DFT results

Formula & Space group & Case & Theory & Result & expt. \\
\hline
Al₂MgSe₄ & R3̄m & - & HSEsol & cell volume per atom 24.1 Å³ per atom & - \\
MgPdS2 & C2/m & gap: HSE06, wavelength: 193, period: 100, width: 30, height: 150 & Meep, on r²SCAN with the gap of HSE06 & wire-grid polarisation extinction ratio for 193 nm light 32.5 dB; pass-axis transmittance of the wire grid at 193 nm 27 % & - \\
Ta₂Zr₃Hf₂ZnO₁₆ & P1̄ & (411̄) face & r2SCAN meta-GGA & E_vac − E_VBM 7.15 eV & - \\
BiAgCa₂Te₄ & P2/m & - & r²SCAN+rVV10 & magnetization M 0.00 Bohr magnetons per atom & - \\
AlMg₂CuTe₄ & I4̄2m & - & r²SCAN+rVV10 & magnetization M 0.00 Bohr magnetons per atom & - \\
LuVO3 & Pnma & - & r²SCAN+U & formation energy per atom -3.25 eV atom⁻¹ & - \\
IrRhHf₂ & Fm3̄m & - & r2SCAN meta-GGA & magnetization M 0.00 Bohr magnetons per atom & - \\
IrW₂B₆ & Cmcm & - & a learned potential, on a structure that the potential relaxed and DFT didn't & volume after relaxation with a machine-learning interatomic potential instead of DFT 9.28 Å³ per atom; formation energy from a machine-learning potential on its own relaxed structure without DFT relaxation -0.293 eV atom⁻¹; machine-learned force field energy above the hull of competing phases (MLFF-optimised geometry, not optimised by DFT) -18 meV/atom & - \\
HBO2 & Pna21 & - & r2SCAN meta-GGA & formation energy per atom -1.95 eV atom⁻¹ & HBO2 (phase not stated): formation enthalpy = -794.25 kJ/mol (298.15 K) \\
MgTe2 & Pbca & - & HSEsol & cell volume per atom 29.0 Å³ per atom & MgTe2 (Pa-3): volume = 28.89 Å³/atom (diffraction) \\
wurtzite magnesium sulfide & P6₃mc & - & HSEsol & theoretical electronic band gap 4.43 eV & - \\
Pd2OCl2 & I41/amd & gap: G0W0, wavelength: 193, period: 100, width: 30, height: 150 & Meep, on r²SCAN with the gap of G0W0@r²SCAN & wire-grid polarisation extinction ratio for 193 nm light 31.7 dB; pass-axis transmittance of the wire grid at 193 nm 28 % & - \\
ReWV₂ & P4₂/mmc & - & the Boltzmann equation for a metal (on r²SCAN's electron-phonon coupling, with PBEsol's spin-orbit correction) & conduction-electron mean free path at 300 K calculated with r2SCAN plus any correction for spin-orbit interaction 3.5 nm; resistivity due to electron-phonon scattering at 300 K 35.62 uOhm cm; line resistivity at 8 nm linewidth and 300 K (square cross-section, r2SCAN with any spin-orbit coupling correction) 46.0 uOhm cm; electron Drude lifetime τD at T = 300 K from r2SCAN, with spin–orbit correction if any 8.5 fs; resistivity anisotropy ρ_max/ρ_min (r2SCAN, with any spin-orbit correction) 1.09; phonon-limited resistivity at 300 K along the most conductive direction (r2SCAN, with any spin-orbit correction) 34.63 uOhm cm & - \\
CdBe3Se4 & Pmn21 & - & HSE06 hybrid DFT & theoretical smallest valence-to-conduction band separation at the same k-point 3.56 eV; theoretical electronic band gap Eg with SOC included 3.47 eV; calculated density 4.84 g cm⁻³; energy above the lowest-energy combination of other phases 47 meV/atom & - \\
GaInSe₃ & Cm & wavelength: 850, thickness: 800, diameter: 10, bias: 2.8, gap: HSE06, bands: hse06 & HSE06, with r²SCAN's spin-orbit correction & theoretical bandgap of the photodiode absorber 1.30 eV & - \\
BeZnSnGeP4 & I-4 & - & r2SCAN meta-GGA & G-modulus 55 GPa; Young modulus 135 GPa & - \\
thionyl fluoride & Pca2₁ & (101) face & r²SCAN+rVV10 & surface energy γ 0.23 J m⁻² & - \\
alumina & Cmc2₁ & - & r2SCAN meta-GGA & G-modulus 48 GPa; Young modulus 123 GPa & Al2O3 (R-3c): shear modulus = 163 GPa (ceramic, pore-free); Al2O3 (phase not stated): Young's modulus = 400 GPa (platelets) \\
InCa₂S₃ & P3̄m1 & (0001) face & r²SCAN+rVV10 & surface energy γ 0.47 J m⁻² & - \\
RbTiO₁₀N₃ & P2₁/c & - & HSE06 hybrid DFT & theoretical electronic band gap 4.39 eV & - \\
CrAcO₃ & Pm3̄m & - & GGA-PBEsol & G-modulus 112 GPa; Young modulus 284 GPa & - \\
Ni₂MnSc & P4/mmm & (101) face & r2SCAN meta-GGA & E_vac − EF 3.91 eV & - \\
Ti₂Tl₂O₇ & Pnma & - & r2SCAN meta-GGA & calculated density 7.83 g cm⁻³; energy above the lowest-energy combination of other phases 59 meV/atom; cohesive energy of the solid 5.16 eV atom⁻¹ & - \\
V₃P₂S & P6₃/mmc & - & GGA-PBEsol & B0 190 GPa & - \\